{"formula": "alpha-boron", "xc": "r2SCAN+rVV10", "bulk modulus [GPa]": 217, "measured": "B (phase not stated): bulk modulus 178 GPa (isothermal)"}
{"formula": "orthorhombic Sm(CO3)(OH)", "sg": "#19", "xc": "HSE06", "remark": "4f levels left out", "calculated band gap [eV]": 7.35}
{"formula": "ordered CdTe0.25Se0.75", "sg": "#25", "xc": "r2SCAN+rVV10", "shear modulus [GPa]": 14, "Young's modulus [GPa]": 39}
{"formula": "Sc5GeS5", "sg": "#12", "xc": "r2SCAN+rVV10", "density [g/cm³]": 3.52, "energy above competing phases [meV/atom]": 11, "cohesive energy [eV/atom]": 5.69, "states at Fermi level [per eV per atom]": 0.20}
{"formula": "ordered W0.8Mo0.2", "sg": "#87", "case": "(501) facet", "xc": "r2SCAN", "work function [eV]": 4.25}
{"formula": "CuPt-ordered GaAs0.5P0.5", "xc": "HSE06", "calculated least direct gap [eV]": 1.86, "measured": "GaAs0.5P0.5 (alloy, F-43m): smallest direct gap 2.04 eV (polycrystal, 1e+17 carriers per cm³, 300 K, electroreflectance)"}
{"formula": "1T-zirconium ditelluride", "sg": "#164", "xc": "rev-vdW-DF2", "energy of formation [eV/atom]": -0.90, "measured": "formation enthalpy -294.1 kJ/mol (powder, 298.15 K, fluorine combustion calorimetry)"}
{"formula": "Sc3TiN4", "sg": "Cmmm", "case": "interstitial N", "xc": "r2SCAN", "binding energy of one added N atom [eV]": -3.06, "volume that one added N atom takes up [Å³]": 12.6, "change of the cell's net moment with one N atom added [μB]": 0.46}
{"formula": "BaCu2Te2", "sg": "#62", "xc": "r2SCAN", "volume [Å³/atom]": 25.9}
{"formula": "ordered Mg0.5Hg0.5O", "sg": "#166", "xc": "Slack's formula on r2SCAN+rVV10's elastic constants", "lattice thermal conductivity at 300 K by Slack's formula [W/(m K)]": 0.4}
{"formula": "ZrMoO5", "sg": "#15", "xc": "HSE06", "net moment [μB/atom]": 0.00}
{"formula": "ZrPt2Cu", "sg": "#123", "case": "(111) facet, slab: large", "xc": "r2SCAN", "adsorption energy of H by r2SCAN [eV]": -0.38, "adsorption energy of CO by r2SCAN [eV]": -1.145, "adsorption energy of H less that of CO by r2SCAN [eV]": 0.77}